First-principles data

orthorhombic Mg2SbP3 (Cmc21)
functional: DFT (PBEsol)
remark: without LO-TO splitting
highest zone-center phonon frequency: 354 cm⁻¹

trigonal intermetallic CrRhGa (P3m1)
functional: MACE-MPA-0 (machine-learned potential)
remark: without LO-TO splitting
highest zone-center phonon frequency: 220 cm⁻¹

cubic intermetallic TaMo (Pm-3m)
functional: HSE12s
remark: without LO-TO splitting
highest zone-center phonon frequency: 232 cm⁻¹

Mn4C3O (R-3m)
functional: MACE-MPA-0 (machine-learned potential)
remark: without LO-TO splitting
highest zone-center phonon frequency: 499 cm⁻¹

tetragonal BaCuPS4 (I-4)
functional: SevenNet-l3i5 (machine-learned potential)
remark: without LO-TO splitting
highest zone-center phonon frequency: 469 cm⁻¹

orthorhombic intermetallic BaSr2Hg4 (Immm)
functional: DFT (PBEsol)
remark: without LO-TO splitting
highest zone-center phonon frequency: 117 cm⁻¹

hexagonal intermetallic MnAl2Pb (P63/mmc)
functional: MACE-MPA-0 (machine-learned potential)
remark: without LO-TO splitting
highest zone-center phonon frequency: 295 cm⁻¹

orthorhombic cesium scandium telluride (CsScTe2) (Ama2)
functional: DFT (PBEsol)
remark: without LO-TO splitting
highest zone-center phonon frequency: 315 cm⁻¹

wurtzite cadmium(II) sulfide, ε_biax = -2% in the (10-10) plane
functional: DFT (PBEsol)
remark: without LO-TO splitting
highest zone-center phonon frequency: 303 cm⁻¹
expt.: CdS (F-43m): highest zone-centre phonon 246 cm⁻¹ (film, 4.1 nm, 100 K, in situ resonant Raman)

tetragonal intermetallic ZrPd8 (I4/mmm)
functional: EAM (force field)
remark: without LO-TO splitting
highest zone-center phonon frequency: 211 cm⁻¹

rhombohedral MgBe3SeTe3 (R3m)
functional: DFT (PBEsol)
remark: without LO-TO splitting
highest zone-center phonon frequency: 523 cm⁻¹

orthorhombic intermetallic TaCr5 (Cmmm)
functional: PET-OMat-S (machine-learned potential)
remark: without LO-TO splitting
highest zone-center phonon frequency: 321 cm⁻¹

tetragonal gold gallium telluride (AuGaTe2) (I-42d)
functional: PET-MAD-S 1.6 (machine-learned potential)
remark: without LO-TO splitting
highest zone-center phonon frequency: 197 cm⁻¹

rhombohedral potassium uranium fluoride (KUF6) (R-3)
functional: SevenNet-0 (machine-learned potential)
remark: without LO-TO splitting
highest zone-center phonon frequency: 559 cm⁻¹

monoclinic C10H6O6 (C2/c), under an applied pressure of 1.5 GPa
functional: rVV10
remark: without LO-TO splitting
highest zone-center phonon frequency: 3236 cm⁻¹

monoclinic Zn2Al2N2SO (Pm)
functional: DFT (PBEsol)
remark: without LO-TO splitting
highest zone-center phonon frequency: 744 cm⁻¹